{"formula": "Heusler TiCo2Sn", "xc": "DFT (r2SCAN)", "near-Fermi-level density of states (DOS, window half-width ≈ 0.2 eV) [states/eV per atom]": 0.216, "⟨vF⟩ [10⁵ m/s]": 4.447, "spin polarization near EF [%]": 98.67, "highest spin magnetic moment among all atomic sites [μ_B]": 1.242, "lab value": "ordered moment 1.03 μB (for Co, Moment per Co)"}
{"formula": "Sc2TiO", "sg": "Cmmm, #65", "xc": "HISS", "near-Fermi-level density of states (DOS, window half-width ≈ 0.2 eV) [states/eV per atom]": 0.475, "⟨vF⟩ [10⁵ m/s]": 4.174}
{"formula": "TiCu7", "sg": "Fm-3m, #225", "xc": "hybrid DFT (HSE06)", "near-Fermi-level density of states (DOS, window half-width ≈ 0.2 eV) [states/eV per atom]": 0.507, "spin polarization near EF [%]": 25.66, "highest spin magnetic moment among all atomic sites [μ_B]": 1.370}
{"formula": "Sr2Ag2NiO2Se2", "sg": "I4/mmm, #139", "xc": "MS-PBEl", "near-Fermi-level density of states (DOS, window half-width ≈ 0.2 eV) [states/eV per atom]": 0.217, "spin polarization near EF [%]": -75.32, "highest spin magnetic moment among all atomic sites [μ_B]": 1.502}
{"formula": "MnCo2Pb", "sg": "Fm-3m, #225", "xc": "DFT (r2SCAN)", "near-Fermi-level density of states (DOS, window half-width ≈ 0.2 eV) [states/eV per atom]": 0.655, "⟨vF⟩ [10⁵ m/s]": 3.928, "spin polarization near EF [%]": -25.79, "highest spin magnetic moment among all atomic sites [μ_B]": 3.614}
{"formula": "TiRhPtIn", "sg": "I-4m2, #119", "xc": "DFT (LDA)", "near-Fermi-level density of states (DOS, window half-width ≈ 0.2 eV) [states/eV per atom]": 0.518, "⟨vF⟩ [10⁵ m/s]": 2.397}
{"formula": "Sc3ZnS", "sg": "Pm-3m, #221", "xc": "DFT (r2SCAN)", "near-Fermi-level density of states (DOS, window half-width ≈ 0.2 eV) [states/eV per atom]": 0.470}
{"formula": "MoNb2N3", "sg": "Cm, #8", "xc": "HISS", "near-Fermi-level density of states (DOS, window half-width ≈ 0.2 eV) [states/eV per atom]": 0.286}
{"formula": "TiIrNiGe", "sg": "I-4m2, #119", "xc": "DFT-PBEsol", "near-Fermi-level density of states (DOS, window half-width ≈ 0.2 eV) [states/eV per atom]": 0.852, "⟨vF⟩ [10⁵ m/s]": 2.281}
{"formula": "Cr5Al4Si", "sg": "P4/mmm", "xc": "PBEsol+SOC", "near-Fermi-level density of states (DOS, window half-width ≈ 0.2 eV) [states/eV per atom]": 0.770, "highest spin magnetic moment among all atomic sites [μ_B]": 2.444, "largest absolute orbital contribution to an atom's magnetic moment [μ_B]": 0.004}
{"formula": "InGaPSb", "sg": "R3m, #160", "xc": "r²SCAN+SOC", "near-Fermi-level density of states (DOS, window half-width ≈ 0.2 eV) [states/eV per atom]": 0.049}
{"formula": "Mn3ZnC", "sg": "Pm-3m, #221", "case": "+1.2% biaxial strain in the (110) plane", "xc": "hybrid DFT (HSE06)", "near-Fermi-level density of states (DOS, window half-width ≈ 0.2 eV) [states/eV per atom]": 0.133, "spin polarization near EF [%]": 32.61, "highest spin magnetic moment among all atomic sites [μ_B]": 3.707, "elastic strain energy [meV per atom]": 3.170, "average in-plane normal stress (+ tensile, − compressive) [GPa]": 2.922, "lab value": "unstrained Mn3ZnC (cubic, Pm-3m): ordered moment 1.6 μB (for Mn, ferromagnetic cubic phase, between 233 K and 380 K)"}
{"formula": "NiAl4", "sg": "R-3m, #166", "xc": "LAK", "near-Fermi-level density of states (DOS, window half-width ≈ 0.2 eV) [states/eV per atom]": 0.349}
{"formula": "MgCuAl4", "sg": "C2/m, #12", "case": "on the lattice of MgAgAl4", "xc": "TASK", "near-Fermi-level density of states (DOS, window half-width ≈ 0.2 eV) [states/eV per atom]": 0.338}
{"formula": "ScPd5As", "sg": "P4/mmm", "xc": "HSE12s+SOC", "near-Fermi-level density of states (DOS, window half-width ≈ 0.2 eV) [states/eV per atom]": 0.179}
{"formula": "Ti4Ta4CrMo", "sg": "P-1, #2", "case": "-1.2% biaxial strain in the (001) plane", "xc": "DFT-PBEsol", "near-Fermi-level density of states (DOS, window half-width ≈ 0.2 eV) [states/eV per atom]": 1.262, "elastic strain energy [meV per atom]": 3.882, "average in-plane normal stress (+ tensile, − compressive) [GPa]": -3.167}
{"formula": "TiTaAlC", "sg": "P-6m2, #187", "xc": "DFT-PBEsol", "near-Fermi-level density of states (DOS, window half-width ≈ 0.2 eV) [states/eV per atom]": 0.359, "total energy with respect to the P63mc structure [meV per atom]": 1.01}
{"formula": "La2TaNb3Rh4", "sg": "C222, #21", "xc": "HSEsol+SOC", "near-Fermi-level density of states (DOS, window half-width ≈ 0.2 eV) [states/eV per atom]": 0.504}
{"formula": "Ru2CuAl3", "sg": "P4/mmm, #123", "xc": "DFT (r2SCAN)", "near-Fermi-level density of states (DOS, window half-width ≈ 0.2 eV) [states/eV per atom]": 0.315, "unscreened plasma energy averaged over polarisation directions [eV]": 5.249, "Drude plasma frequency for light polarized in the basal plane [eV]": 5.774, "c-axis Drude plasma frequency [eV]": 3.996, "ρ × λ (directional average) [10⁻¹⁶ Ω m²]": 13.28, "bulk resistivity × MFP, basal plane [10⁻¹⁶ Ω m²]": 10.96}
{"formula": "Ti3Pt2PdIn2Al", "sg": "Amm2, #38", "xc": "mBEEF", "remark": "doubtful: the average over energy may be far from the value at the Fermi level itself, and can even change the other way", "near-Fermi-level density of states (DOS, window half-width ≈ 0.2 eV) [states/eV per atom]": 0.577}
{"formula": "MoRu3Al2", "sg": "P4/mmm", "case": "on the lattice of MoRu3Si2", "xc": "HSE12s", "near-Fermi-level density of states (DOS, window half-width ≈ 0.2 eV) [states/eV per atom]": 0.449}
{"formula": "NbW2AlN4", "sg": "P3m1", "xc": "r²SCAN+SOC", "near-Fermi-level density of states (DOS, window half-width ≈ 0.2 eV) [states/eV per atom]": 0.378}
{"formula": "YB2C2", "sg": "I4/mcm", "case": "on the lattice of CaB2C2", "xc": "HLE17", "near-Fermi-level density of states (DOS, window half-width ≈ 0.2 eV) [states/eV per atom]": 0.185}
{"formula": "Ti3RuAl3Sn2", "sg": "P-62m, #189", "xc": "rev-vdW-DF2", "near-Fermi-level density of states (DOS, window half-width ≈ 0.2 eV) [states/eV per atom]": 0.758}